DFT results

When a (110)-oriented surface of zinc blende beryllium monosulfide (film 20.7 angstroms in thickness) is calculated with PBE, the ionization potential is 6.46 eV. We ran PBE on a tin-for-bismuth substitution in a sheet of BiSbSeTe2 (1 out of 4) and found that its lattice constant a is 4.278 Å, its lattice constant b is 7.416 Å, its height between the outermost atoms is 7.202 Å, its mean distance from the doped site to its 6 nearest neighbours is 3.016 Å and its change in area per atom is -0.371 %. When a (111)-oriented surface of CaF2-type nickel disilicide (film 6.2 angstroms in thickness) is calculated with SevenNet-l3i5 (machine-learned potential), the surface energy is 1.13 J/m². When a (100)-oriented surface of tetragonal MoGaAs (I4mm, No. 107) (film 4.9 angstroms in thickness) is calculated with RPBE (remark: doubtful: it includes the strain energy of another functional's geometry), the surface energy is 1.25 J/m². When a 2D slab of monoclinic Ge5SiP6 (Cm, No. 8) (layer count 2) is calculated with PBE+D3(BJ), the cleavage energy is 0.50 J/m². We ran PBEsol on a (10-10)-oriented surface of rhombohedral HfZrC2 (R-3m, No. 166) (film 3.8 angstroms in thickness) and found that its electron affinity is 3.25 eV. We ran r2SCAN on a (11-20)-oriented surface of trigonal InGaAlAs3 (P3m1, No. 156) (film 8.2 angstroms in thickness) and found that its ionization potential is 5.35 eV. When a (010)-oriented surface of monoclinic hafnium titanate (HfTiO4) (Pc, No. 7) (film 14.8 angstroms in thickness) is calculated with PBEsol, the mean distance to the nearest neighbour is 1.889 Å, the distance between the film's outermost nuclei is 14.26 Å and the shortest distance between two atoms is 1.768 Å. When a tungsten-for-molybdenum substitution (site 1 of 2) in hexagonal molybdenum mononitride (MoN) (P63/mmc, No. 194) (dopant: W, 25%) is calculated with r²SCAN+SOC, the density of states within about 0.4 eV of the Fermi level is 0.357 states/eV per atom. When trigonal HfSSe (P3m1, No. 156) is calculated with PBE+D3(BJ), the lattice constant a is 3.660 Å, the lattice constant c is 5.912 Å, the density is 7.009 g/cm³, the mean distance to the nearest neighbour is 2.583 Å and the mean spacing of the layers is 5.912 Å. We ran PET-OMAD-S (machine-learned potential) on a (11-20)-oriented surface of trigonal AgCuZn3 (P3m1, No. 156) (film 6.4 angstroms in thickness) and found that its surface energy is 1.05 J/m². We ran r2SCAN on orthorhombic Li9Bi2Sb (Immm, No. 71) and found that its volume is 18.4 Å³ per atom. We ran rVV10 on a neutral Se vacancy in trigonal Se (P3121) (under +3% of biaxial strain in the (0001) plane, 27-atom cell) and found that its mean outward shift of the defect site's first shell of neighbours is -0.179 Å and its largest shift of a host atom is 0.228 Å. We ran PBEsol on the (11-20) surface of Ba2PCl (R-3m) (9.1 Å film) and found that its calculated smallest direct gap is 1.107 eV. When cubic Ag6AsNO8 (P23, No. 195) is calculated with PBE (remark: doubtful), the density of states within about 0.4 eV of the Fermi level is 0.092 states/eV per atom. When orthorhombic Ni3Sn2 is calculated with r2SCAN, the calculated band gap is 0.00 eV. We ran PBE on a neutral missing cadmium atom in zinc blende cadmium(II) selenide (32-atom simulation cell) (remark: doubtful: the moment doesn't fit the electron count, so bands are partly filled on this k-mesh) and found that its net spin moment of the cell is 0.783 μB and its largest spin moment on one atom is 0.071 μB. When a 2D slab of Sn2GeTe6 is calculated with r2SCAN, the formation energy is -0.01 eV per atom. We ran HSE06 on a (11-20)-oriented surface of trigonal PbZnSSe (P3m1, No. 156) (film 7.9 angstroms in thickness) (remark: doubtful: the cells may differ in a second way, such as a distortion that only some of them made, so their differences needn't come from the stated change) and found that its ionization potential is 5.82 eV. When Pb substituting for Bi (site 3 of 4) in Bi4I3Br (Cm) (1 in 12) is calculated with BLYP+D3, the calculated widest gap near the Fermi level is 0.448 eV and the calculated gap between filled and empty levels is 0.000 eV. When a neutral missing nickel atom in B2 nickel monoaluminide (Ni-rich environment, 32 atoms per supercell) is calculated with PBEsol, the formation energy is 1.21 eV. We ran LDA on a neutral Cu vacancy in Cu2NI (I-4m2) (36-atom cell) and found that its mean outward shift of the defect site's first shell of neighbours is 0.041 Å and its largest shift of a host atom is 0.206 Å. When a (11-20)-oriented surface of trigonal magnesium germanium nitride (MgGeN2) (P3m1, No. 156) (film 11.2 angstroms in thickness) is calculated with HSE06, the calculated smallest direct gap is 1.857 eV. Experiment gives MgGeN2 (Pna21) a band gap of 4.28 eV (film, optical transmittance). We ran PBE+D3(BJ) on a (010)-oriented surface of orthorhombic SnGe5 (Imm2, No. 44) (slab thickness 12.4 Å, H-passivated) (remark: doubtful: it includes the strain energy of another functional's geometry) and found that its surface energy relative to the bulk and H2 molecules is 0.520 J/m². We ran PBE on Hf8C5N (C222) and found that its density of states within about 0.4 eV of the Fermi level is 0.358 states/eV per atom and its energy of mixing from Hf4N3 and Hf4C3 in the I4/mmm structure is -15.01 meV/atom. We ran SCAN on a 2D slab of 4H-stannic sulfide (1-layer slab) and found that its ionization potential is 7.08 eV. In experiments on SnS2 (P-3m1), the ionisation energy is 6.44 eV (single crystal, 300 K, slight surface contamination, possible band bending, XPS). We ran WC on a film, in (10-10) orientation, of SrIn2 (slab thickness of about 9 Å) and found that its calculated band gap is 0.00 eV. When a neutral Sn interstitial in SnSi2Ge3 (Cm) (36-atom cell, from the pure elements) is calculated with LDA (remark: doubtful: it includes the strain energy of another functional's geometry), the formation energy is 3.39 eV. When a tantalum-for-niobium substitution in a sheet of NbReS4 (dopant: Ta, 25%) is calculated with PBEsol, the ionization potential is 5.80 eV. We ran r2SCAN on a (100)-oriented surface of monoclinic CoNiAl2 (P21, No. 4) (film 4.6 angstroms in thickness) and found that its mean distance to the nearest neighbour is 2.346 Å, its distance between the film's outermost nuclei is 2.970 Å and its shortest distance between two atoms is 2.311 Å. We ran PBE+D3(BJ) on a 2D slab of monoclinic Hf3ZrS4Se4 (Pm, No. 6) (1-layer slab) and found that its mean electron effective mass is 0.35 electron masses. When a (11-20)-oriented surface of trigonal LaY2LuO6 (P3m1, No. 156) (film 5.5 angstroms in thickness) is calculated with r2SCAN (remark: doubtful: it includes the strain energy of another functional's geometry), the surface energy is 1.41 J/m².